Ti$_{4}$IrAu (P4/mmm); r2SCAN+D3(BJ)-ATM+SOC; cell volume per atom: 16 Å3/atom
Au$_{5}$Sn (C2/m); PET-OMAD-S (machine-learned potential); cell volume per atom: 18 Å3/atom [lab value: Au5Sn (R32): volume = 17.88 Å³/atom (diffraction)]